Formula  Symmetry  Case  Functional  Result  measured
C₅H₄P₂O₃Se₂  #2  at 2 GPa  HSE06+D3  mass density 2.575 g cm⁻³; mean NN distance 1.388 Å; mean P-site bond distance (CN = 2) 1.409 Å  -
Bi₂SbSe₄  #74  -  DFT-LDA  volume per atom 28.3 Å^3/atom  -
Zn₅In₂Se₈  #119  -  hybrid DFT (HSE06)  formation energy from the elements -0.79 eV per atom  -
CdGeTeO₆  #163  -  MS0  theoretical energy band gap 2.53 eV  -
gold(III) chloride (AuCl₃)  #14  (001) in-plane biaxial strain of -0.5%  DFT-LDA  m_e* 2.31 mₑ  -
Mn6SSe4Te  P3m1  -  DFT (PBEsol)  mass density 4.468 g cm⁻³; mean NN distance 2.498 Å; a-axis length 4.135 Å; cell parameter along the c axis 20.21 Å; mean Mn-site bond distance (CN = 4) 2.534 Å  -
silver gallium oxide (AgGaO₂)  #156  -  MACE-MPA-0 (machine-learned potential)  volume per atom 12.2 Å^3/atom  AgGaO2 (Pna21): volume = 13.59 Å³/atom (293 K, diffraction)
8H-SiC  P63mc  +3.6% shear strain between [11-20] and [1-100]  DFT (r2SCAN)  onset of the high-absorption region (α ≥ 10/μm) 5.073 eV; reflectance at 589 nm 20.43 %; index of refraction at 589 nm 2.649; k at 589 nm 0.000; index of refraction at 193 nm 4.015; k at 193 nm 1.115  unstrained SiC (hexagonal, P63mc): refractive index = 2.68 (single crystal, at 495.9 nm, 298 K)